Formula, Space group, System, Theory, Result, expt.
TaW2GeSi5 (0 0 1), "C2, #5", -, DFT-r2SCAN, specific surface energy 1.98 J/m², -
BaPdP2O7, "C2/m, #12", -, the Bethe-Salpeter equation (on r²SCAN's bands), Eb^BSE (lowest singlet exciton) 2.810 eV; first bright exciton energy above S1 2311 meV; energy difference ΔE between the first non-dark singlet state and the lowest singlet state 2311 meV; energy of the lowest singlet exciton relative to the lowest triplet 935.3 meV, -
Na4Pd2O (2 2 -1), "C2/c, #15", -, DFT-PBEsol, specific surface energy 0.46 J/m², -
TmHO, "F-43m, #216", "temperature: 300, mass of: O, mass: 32.0", "Boltzmann equation in r²SCAN, with O's mass set to 32", "off-diagonal share of the phonon thermal conductivity at 300 K from r2SCAN Boltzmann transport with one atomic species assigned a different mass 0.32 %; relative weight of four-phonon processes in the scattering of heat-conducting phonons at 300 K after changing the mass of one atomic species (r2SCAN Boltzmann transport) 4.7 %; phonon mean free path at 50% cumulative lattice thermal conductivity at 300 K (BTE, r2SCAN, one element's mass changed) 162.6 nm; κL along a at 300 K (BTE, r2SCAN, one element's mass modified) 25.31 W m-1 K-1; b-axis lattice thermal conductivity at 300 K (BTE, r2SCAN) with the atomic mass of one element changed 25.31 W m-1 K-1; lattice thermal conductivity along the c axis at 300 K (BTE, r2SCAN, one element's mass modified) 25.31 W m-1 K-1", -
Mo4Ga3Al17, P321, -, DFT-r2SCAN, magnetic moment per atom 0.00 μB per atom, -
ZrRuRhAl, "P4/nmm, #129", -, DFT-r2SCAN, volume 15.4 A^3/atom, -
ZrB12, "Fm-3m, #225", -, DFT-r2SCAN, volume 7.8 A^3/atom, "volume = 7.81 Å³/atom (140 K, diffraction)"
Ba2Ta5Nb10O32, "P-1, #2", -, DFT-r2SCAN, shear modulus 73 GPa; Young's modulus 187 GPa, -
Cs3Rh2Cl9, "P63/mmc, #194", -, r²SCAN+rVV10, shear modulus 10 GPa; Young's modulus 24 GPa, -
PbAl2Te4, "I422, #97", -, r²SCAN+rVV10, enthalpy of formation -0.49 eV atom⁻¹, -
TlSbO2, Cc, -, "Meep, on r²SCAN with the gap of HSE06", wire-grid polarizer extinction ratio at 248 nm 34.8 dB; transmittance of the wire-grid polariser at a wavelength of 248 nm 44 %, -
Na3Fe2CoAs3, "Pmmn, #59", -, DFT-r2SCAN, volume 18.6 A^3/atom, -
Sc2TiB4N, "R-3m, #166", -, DFT-PBEsol, computed Eg 0.00 eV, -
NiAlGe, F-43m, -, DFT-r2SCAN, enthalpy of formation -0.42 eV atom⁻¹, -
VO, "Cmcm, #63", -, r²SCAN+U, bulk modulus B 184 GPa, -
SnSb2, "P-3m1, #164", -, r²SCAN+rVV10, bulk modulus B 61 GPa, -
Ni9O14, "R3, #146", -, r²SCAN+U, computed Eg 0.00 eV, -
HfOS, "P213, #198", carriers: holes, "a model fitted to full electron-phonon transport (PBEsol, on bands fitted to HSE06's, with spin-orbit coupling)", "peak directionally averaged thermoelectric power factor for holes, predicted by a model fit to full matrix elements 7.9 μW/(cm K²)", -
Zr4O7F, "P-43m, #215", -, DFT-r2SCAN, enthalpy of formation -3.56 eV atom⁻¹, -
BeH2, "P41212, #92", -, DFT-HSE06, magnetic moment per atom 0.00 μB per atom, -
Ba2PbTiO6, "Fm-3m, #225", -, an optimally tuned hybrid (PBE-based), tuned fraction of short-range exact exchange 19.6 %; Wannier spread Ω of the orbital used for tuning 1.40 Å², -
Th2Te5, C2/m, -, "r²SCAN+D4, from the optical spectrum", Drude plasma frequency 3.33 eV, -
RaBeSiS4, "I222, #23", -, DFT-r2SCAN, shear modulus 19 GPa; Young's modulus 49 GPa, -
Li2AcAlS4, "I-42m, #121", -, DFT-r2SCAN, enthalpy of formation -1.82 eV atom⁻¹, -